DFT results

- RbPdF3 (R-3m): hybrid DFT (HSE06) largest atomic moment 1.43 μB, magnetisation 0.13 T
- Fe4N3 (P-43m): DFT (r2SCAN) largest atomic moment 2.66 μB, magnetisation 0.00 T, size of the spin polarisation at Fermi level 0.0 %, lead of parallel spins over the best other order -170 meV per magnetic atom
- Tl2PdBr4 (Pmma): r2SCAN+rVV10 largest atomic moment 0.98 μB, magnetisation 0.00 T, lead of parallel spins over the best other order -102 meV per magnetic atom
- cobalt(II) oxide (P42/mmc): r2SCAN+U largest atomic moment 2.55 μB, magnetisation 0.00 T, lead of parallel spins over the best other order -69.9 meV per magnetic atom; vs measured: CoO (NaCl type): ordered moment 3.8 μB (for Co, low temperature, type 2 structure, moment 11.5 deg from [001], neutron diffraction)
- KMnOCl2 (P4/mmm): r2SCAN+U+rVV10 largest atomic moment 3.10 μB, magnetisation 0.00 T
- sodium ferrite (C2/c): r2SCAN+U largest atomic moment 3.88 μB, magnetisation 0.00 T, lead of parallel spins over the best other order -131.6 meV per magnetic atom; vs measured: NaFeO2 (R-3m): saturation moment per atom 1.25 μB (in a saturating field, pulsed-field magnetization to 25 T); NaFeO2 (β, Pna21): ordered moment 4.2 μB (for Fe, 290 K)
- Co3OF4 (Cmcm): r2SCAN+U largest atomic moment 2.59 μB, magnetisation 0.00 T, lead of parallel spins over the best other order -26 meV per magnetic atom
- CeCo2Ni2Si (Cccm): DFT (r2SCAN) (remark: the magnetic order is undecided) largest atomic moment 1.32 μB, magnetisation 0.00 T, size of the spin polarisation at Fermi level 0.0 %, lead of parallel spins over the best other order -4 meV per magnetic atom
- Rb2BeMnO4 (C2): DFT (PBE) largest atomic moment 2.20 μB, magnetisation 0.30 T, lead of parallel spins over the best other order 18 meV per magnetic atom
- TiNbO4 (I-4m2): DFT (r2SCAN) largest atomic moment 0.40 μB, magnetisation 0.11 T, size of the spin polarisation at Fermi level 79 %, lead of parallel spins over the best other order 5.3 meV per magnetic atom
- VMn3Rh4 (Im-3m): DFT (r2SCAN) largest atomic moment 3.87 μB, magnetisation 1.49 T, size of the spin polarisation at Fermi level 69 %, lead of parallel spins over the best other order 23 meV per magnetic atom
- Fe2As (P-62m): DFT (PBE) largest atomic moment 2.34 μB, magnetisation 0.96 T, size of the spin polarisation at Fermi level 80 %, lead of parallel spins over the best other order 47.5 meV per magnetic atom; vs measured: Fe2As (Cu2Sb type, P4/nmm): ordered moment 2.05 μB (for Fe, M(II) site)
- Na2LaFeO6 (P21/m): r2SCAN+U (remark: the magnetic order is undecided) largest atomic moment 2.30 μB, magnetisation 0.45 T
- RbMn2AsPo (I4mm): DFT (r2SCAN) largest atomic moment 4.10 μB, magnetisation 0.00 T, lead of parallel spins over the best other order -330.6 meV per magnetic atom
- Rb2TlCrF6 (Fm-3m): r2SCAN+U largest atomic moment 2.41 μB, magnetisation 0.00 T, lead of parallel spins over the best other order 0.0 meV per magnetic atom
- NaFe2As2 (I4/mmm): DFT (r2SCAN) largest atomic moment 2.88 μB, magnetisation 0.00 T, lead of parallel spins over the best other order -202 meV per magnetic atom
- NaFe2Se2 (C2/m): DFT (r2SCAN) largest atomic moment 3.02 μB, magnetisation 0.00 T, size of the spin polarisation at Fermi level 0.0 %, lead of parallel spins over the best other order -19.8 meV per magnetic atom
- U2ReIr (Pmm2): DFT (r2SCAN) largest atomic moment 0.94 μB, magnetisation 0.01 T, size of the spin polarisation at Fermi level 4 %
- Cs2RbCrO4 (P21): DFT (r2SCAN) (remark: the magnetic order is undecided) largest atomic moment 0.75 μB, magnetisation 0.07 T, lead of parallel spins over the best other order 0.0 meV per magnetic atom
- NiCo2FeSe4 (I-4): DFT (r2SCAN) largest atomic moment 3.33 μB, magnetisation 0.00 T, size of the spin polarisation at Fermi level 100 %, lead of parallel spins over the best other order -103 meV per magnetic atom
- sodium gadolinium sulfide (R-3m): r2SCAN+rVV10 largest atomic moment 6.96 μB, magnetisation 0.00 T, lead of parallel spins over the best other order -2 meV per magnetic atom; vs measured: saturation moment per atom 1.8 μB (powder, 0.5 K, SQUID magnetometry)
- Bi3Ni2TaO9 (P212121): r2SCAN+U largest atomic moment 1.70 μB, magnetisation 0.00 T, lead of parallel spins over the best other order -39 meV per magnetic atom
- V2Si2O7 (C2/m): DFT (r2SCAN) largest atomic moment 1.55 μB
- TlCuPdPtO4 (C2/m): HSE06+D3 largest atomic moment 0.67 μB, magnetisation 0.00 T
- K2CrOF5 (Cmcm): r2SCAN+U (remark: the magnetic order is undecided) largest atomic moment 0.90 μB, magnetisation 0.00 T, lead of parallel spins over the best other order 0.0 meV per magnetic atom
- YMoO4 (I41/a): r2SCANh largest atomic moment 0.45 μB, magnetisation 0.00 T, lead of parallel spins over the best other order -4 meV per magnetic atom
- KVWCl6 (P1): r2SCAN+U+rVV10 largest atomic moment 2.41 μB, magnetisation 0.00 T, lead of parallel spins over the best other order -153 meV per magnetic atom
- LiNi3FeO5 (Cm): r2SCAN+U largest atomic moment 3.92 μB, magnetisation 0.00 T, lead of parallel spins over the best other order -91.5 meV per magnetic atom
- K3Sb2 (P4/mbm): DFT (r2SCAN) largest atomic moment 0.07 μB, magnetisation 0.02 T, size of the spin polarisation at Fermi level 52 %, lead of parallel spins over the best other order 5 meV per magnetic atom
- Li2MnOS (Pmma): DFT (r2SCAN) largest atomic moment 3.88 μB, magnetisation 0.00 T, lead of parallel spins over the best other order -142 meV per magnetic atom
- SrMnTc2O6 (P42/nmc): r2SCAN+U largest atomic moment 4.20 μB, magnetisation 0.00 T, lead of parallel spins over the best other order -184 meV per magnetic atom
- CrWN2 (Amm2): DFT (r2SCAN) largest atomic moment 2.84 μB, magnetisation 0.00 T, size of the spin polarisation at Fermi level 0.0 %, lead of parallel spins over the best other order -425 meV per magnetic atom